crystal & symmetry & functional & result & experimental value \\
\hline
Sc2MnIr5B2 & P4/mbm & DFT (PBE) & formation enthalpy -0.74 eV per atom & - \\
Cs2KLiBr4 & I-42m & r2SCAN+rVV10 & average volume per atom 35.1 Å³/atom & - \\
barringerite (Fe2P) & - & DFT (PBE) & average volume per atom 11.1 Å³/atom & volume 11.46 Å³/atom (295 K, diffraction) \\
Li2Ga3 & I41/amd & DFT (r2SCAN) & B0 51 GPa & - \\
CuAuBr4 & P-1 & r2SCAN+rVV10 & average volume per atom 27.7 Å³/atom & - \\
W3Mo2Re2C7 & C2 & DFT (PBE) & formation enthalpy -0.09 eV per atom & - \\
MnFeF6 & C2 & r2SCAN+U & largest atom-resolved magnetic moment 4.04 Bohr magnetons; net magnetization 0.00 T; FM stabilisation energy against the most favourable competing order -62 meV per magnetic atom & - \\
BaCr2O4 & P21/m & DFT (r2SCAN) & largest atom-resolved magnetic moment 2.38 Bohr magnetons; net magnetization 0.00 T; FM stabilisation energy against the most favourable competing order -35 meV per magnetic atom & - \\
defect chalcopyrite ZnAl2Te4 & - & DFT (r2SCAN) & total magnetic moment per atom 0.00 Bohr magnetons per atom & - \\
Li4Mo5O10 & C2/m & r2SCAN+U & formation enthalpy -2.00 eV per atom & - \\
rhombohedral BaTiO3 & R3m & GW (G0W0 from r2SCAN) & calculated band gap Eg 4.25 eV & BaTiO3 (tetragonal perovskite): band gap 3.2 eV (approximate value) \\
Cs2Ag2GeS4 & Fddd & r2SCAN+rVV10 & average volume per atom 31.2 Å³/atom & - \\